Simulation summary

| Crystal | Method | Volume [Å³/atom] | expt. |
|---|---|---|---|
| ZB GaAs | PBEsol+D3(BJ) | 22.5 | volume 22.59 Å³/atom (diffraction) |